DFT results

Ga2TeSe (P-3m1) was studied in HSE06 hybrid DFT, where its computed direct band gap equals 1.23 eV. Measurements on GaTe0.5Se0.5 (alloy, monoclinic, C2/m) find a band gap of 1.8 eV (nanostructure, photoluminescence).
cubic Ba$_{3}$Ir$_{4}$Sb$_{4}$ (I$\bar{4}$3m) was studied in r2SCAN+rVV10, where its highest magnetic moment on any atom equals 0.34 Bohr magnetons, its magnetic polarization J equals 0.08 T, its abs((N_↑ − N_↓)/(N_↑ + N_↓)) at E$_{F}$ equals 82 % and its ferromagnetic stabilization energy relative to the lowest competing magnetic order equals 13 meV per magnetic atom.
rhombohedral TlCuRh$_{2}$Se$_{4}$ (R3m) was studied in r2SCAN+rVV10, where its D$_{calc}$ equals 7.95 g cm⁻³, its atomisation energy per atom equals 4.03 eV atom⁻¹ and its DOS(E$_{F}$) equals 0.307 per eV per atom.
WS$_{2}$–MoS$_{2}$ alloy (20% MoS$_{2}$) doped with Ta to 10^16.8 cm⁻³, grown at 1100 °C, anion share 0.6 and a hydrogen partial pressure of 10^−4 bar, with a post-growth anneal at 675 °C was studied in VASP (PBEsol with hybrid band edges) (remark: hydrogen from H2 or its compound with the anion, whichever gives it the lower chemical potential; in holes, at the solubility limit), where its log₁₀(doping limit/cm⁻³) equals 20.58.
Within r2SCAN meta-GGA, K2ZnS2 (Ibam) is found to have a D$_{calc}$ of 2.63 g cm⁻³, a formation energy ΔE$_{cp}$ relative to the most competing phases of -48 meV/atom and an atomisation energy per atom of 3.09 eV atom⁻¹.
Within r2SCAN meta-GGA, Sr4PNI2 (P2/m) is found to have a computed direct band gap of 1.75 eV.
Within DFT (PBE), cubic LaRu (Pm$\bar{3}$m) is found to have a ΔH$_{f}$ of -0.02 eV atom⁻¹.
Within VASP (PBE), 5-µm-thick wurtzite BP doped at 1 × 10¹⁷ cm⁻³ (remark: an upper limit) is found to have a log10 of the tunneling current density at breakdown of -20 A/cm².
orthorhombic CsBaAu$_{2}$ (Pmmn) was studied in DFT (PBE), where its atomic volume equals 38.4 Å³/atom.
Within HSE (25% exact exchange in Si, 33% in Ge) defect energies with mass action, Al-doped Ge with a doping level of 10^20.02 cm⁻³ and a growth temperature of 700 °C is found to have a common logarithm of the number of holes per cubic centimeter of 20.02, a log10 dopant solubility [cm^-3] of 20.46 and a μ − μ$_{sat}$ of -0.261 eV.
olivine-type LiCdPO$_{4}$ was studied in r2SCAN meta-GGA, where its computed direct band gap equals 4.08 eV.
H|Si2Ge1|F at −1.7% strain with 15×10¹² electrons per cm² was studied in r2SCAN meta-GGA, where its electric-field-induced change in E$_{g}$ equals -108 meV.